Simulation summary

| Crystal | Space group | System | Functional | Remark | Computed Eg [eV] | expt. |
|---|---|---|---|---|---|---|
| CdNa2Cl2Br2 | I4/mmm, #139 | - | HSE06 | - | 3.80 | - |
| LiO8 | C2, #5 | (001) in-plane biaxial strain of -2.4%, no out-of-plane cell relaxation | r²SCAN | - | 0.00 | - |
| Cd5S3Se2 | I-4m2 | +2% uniaxial strain along [001] | DD-RSH-CAM | - | 2.11 | - |
| Zr2ScAg | Pmm2, #25 | - | HSE06 | - | 0.00 | - |
| post-perovskite MgGeO3 | Cmcm | +0.75% uniaxial strain along [010] | HSE06 | - | 4.69 | unstrained MgGeO3 (Pbca): optical gap 5.68 eV (polycrystal, 295 K, diffuse reflectance) |
| PtNaPS2O2 | Ima2, #46 | - | PBEsol | - | 1.86 | - |
| ordered Sn0.1Ge0.9 | Imm2, #44 | - | HSE06 | doubtful | 0.30 | Sn0.1Ge0.9 (alloy, Fd-3m): smallest direct gap 0.53 eV (film, 59 nm, 82 K, photovoltage spectroscopy) |
| Sr3Al2O6 | I4/mmm | - | HISS | - | 4.49 | Sr3Al2O6 (Pa-3): band gap 6.3 eV |